DFT results

Hf1 O9 Sr3 Ti2 (space group P4/mmm), -1.2% uniaxial strain along [001] by r2SCAN meta-GGA => lattice parameter a 4.004 angstrom, c lattice constant 11.75 angstrom, ρ_calc 6.003 g/cm^3, average nearest-neighbour interatomic distance 2.121 angstrom, shortest O nearest-neighbour distance 1.901 angstrom, longest O–neighbour distance in the first coordination sphere 2.056 angstrom
rhombohedral NaNbO3 (space group R3c), +2.4% biaxial strain in the (0001) plane by DFT (PBEsol) => average volume per atom 12 Å^3/atom [measured: unstrained NaNbO3 (R3c): volume 11.93 Å³/atom (84 K, diffraction)]
GeSc2Te4, sheet by PBEsol+SOC (remark: doubtful: the k-mesh, or the interpolation on it, may be too coarse) => work function Φ 5.0 eV
Ag9 Ni1 (space group P-6m2) by MACE-MPA-0 (machine-learned potential) => formation energy from the elements 0.1 eV per atom
Al1 Au1 Cu1 Pt1 (space group Pmmm), at 9 GPa by CHGNet 0.3.0 (machine-learned potential) (remark: doubtful: it relaxed to a cell whose proportions differ from the given one's by over 8%) => average volume per atom 14 Å^3/atom
V2SeP (space group P-6m2) by DFT (PBEsol) => electronic DOS in a window of about ±0.2 eV centered on the Fermi energy 0.658 states/eV per atom, average v_F 3.005 10⁵ m/s
GeSi3O8 (space group C2), -0.5% biaxial strain in the (001) plane by DFT (PBE) => directionally averaged hole effective mass (harmonic mean) 2.401 mₑ, E_strained − E_unstrained 0.315 meV atom⁻¹, average in-plane normal stress (+ tensile, − compressive) -0.270 GPa
ordered Ta0.5Nb0.5Mo (space group Pmmm) by PET-OMat-S (machine-learned potential) => lowest zone-center optical phonon frequency (negative if imaginary) 146.8 cm-1
Ge1 Nb1 Si3 Ti3 (space group Pm), +1% uniaxial strain along [100] by DFT (PBE) => theoretical electronic band gap 0.0 eV
Cl1 H2 Sc1 (space group P6/mmm) by DFT (PBE) => C33 257.9 GPa, C44 11.26 GPa, Poisson's ratio (Hill) 0.282
tetragonal perovskite BaTiO3 by HSE06 hybrid DFT => theoretical minimum direct band gap 3.607 eV [measured: smallest direct gap 3.05 eV (tetragonal, single crystal, 298 K, from k^2 extrapolation, optical absorption edge)]
SnCdSSe, sheet by PET-OMat-S (machine-learned potential) (remark: without LO-TO splitting) => maximum zone-center phonon frequency (no LO-TO splitting) 265 cm-1
Cd1 H4 Pb1 (space group P4/mmm), at 6 GPa by DFT (PBEsol) => electronic DOS in a window of about ±0.2 eV centered on the Fermi energy 0.105 states/eV per atom
LuScSi2O7 (space group C2), at 8 GPa by HSE06 hybrid DFT => theoretical minimum direct band gap 6.848 eV
ordered CoGe0.25Si0.75 (space group R3) by DFT (PBE) => formation energy from the elements -0.5 eV per atom
Ga3 In3 P4 Sb2 (space group P3m1) by PET-OMat-S (machine-learned potential) (remark: without LO-TO splitting) => maximum zone-center phonon frequency (no LO-TO splitting) 338 cm-1
Ag1 Bi1 Cu3 In1 (space group P-6m2) by PET-OMat-S (machine-learned potential) => average volume per atom 19 Å^3/atom
Bi1 Ga1 In1 P1 (space group R3m) by DFT (PBEsol) => theoretical electronic band gap 0.0 eV
Mo1 S2 Se2 W1, 2D slab, +0.75% biaxial strain in its plane by DFT (PBE) => E_strained − E_unstrained 1.389 meV atom⁻¹, average in-plane stress σ_2D (+ tensile, − compressive) 1.110 N/m
Br1 P1 Pb1 Rb2 (space group Cmmm) by r2SCAN meta-GGA => average volume per atom 39 Å^3/atom
Ga1 In1 S1 Se1 (space group P3m1), +1.2% biaxial strain in the (0001) plane by HSE06@PBE => theoretical electronic band gap 0.9 eV
Eu1 Ga1 Ni2 Si1 (space group I4mm) by PET-OMat-S (machine-learned potential) => bulk modulus K 91 GPa
Se6 Sn2 V1 (space group P-3m1) by DFT-LDA => net magnetic moment μ 0.1 μB per atom
Pt1 Se4 Ti1 (space group P-3m1), +2% biaxial strain in the (0001) plane by GFN1-xTB (tight binding) (remark: doubtful: it relaxed to a cell whose proportions differ from the given one's by over 8%) => average volume per atom 19 Å^3/atom
Tl14Fe2O9 (space group P3) by PBE+U => net magnetic moment μ 0.4 μB per atom
As1 B1 Ga1 N1 (space group P-6m2) by PBE+D3(BJ) => average volume per atom 17 Å^3/atom
Fe1 Pt3 (space group P4/mmm), +1.5% biaxial strain in the (001) plane by DFT (PBEsol) => electronic DOS in a window of about ±0.4 eV centered on the Fermi energy 0.930 states/eV per atom, maximum atom-resolved spin moment 3.211 Bohr magnetons, E_strained − E_unstrained 5.390 meV atom⁻¹, average in-plane normal stress (+ tensile, − compressive) 3.901 GPa [measured: unstrained Fe1 Pt3 (Pm-3m): ordered moment 3.3 μB (for Fe, neutron diffraction)]
F3 Lu1 (space group P-3m1), -1.2% uniaxial strain along [0001] by DFT (PBE) (remark: doubtful) => lattice parameter a 3.877 angstrom, c lattice constant 4.201 angstrom, average nearest-neighbour interatomic distance 2.192 angstrom, shortest Lu nearest-neighbour distance 2.100 angstrom, longest Lu–neighbour distance in the first coordination sphere 2.283 angstrom
B3 BeSe by DFT (PBEsol) => average volume per atom 17 Å^3/atom
H4 In1 Rb1 (space group I-4m2) by DFT (PBEsol) (remark: doubtful) => theoretical minimum direct band gap 3.174 eV
Co1 Pd1 (space group P-6m2) by r2SCAN+rVV10 => net magnetic moment μ 1.2 μB per atom [measured: Co1 Pd1 (phase not stated): saturation moment per atom 1.16 μB]
CsCl-type YAg by WC => electronic DOS in a window of about ±0.2 eV centered on the Fermi energy 0.650 states/eV per atom, average v_F 5.441 10⁵ m/s